First-principles data

HSE06 gives trigonal Mg4HgZnTe6 [P3m1] (remark: without LO-TO splitting) a highest phonon wavenumber at q = 0 (without LO–TO splitting) of 280 cm^-1.

HSE06 gives hexagonal RbCdCl3 [P6_3/mmc] (+0.75% biaxial strain in the (10-10) plane) a cell volume per atom of 31 A^3/atom. As measured, unstrained RbCdCl3 (Pnma) has a volume of 26.90 Å³/atom (diffraction).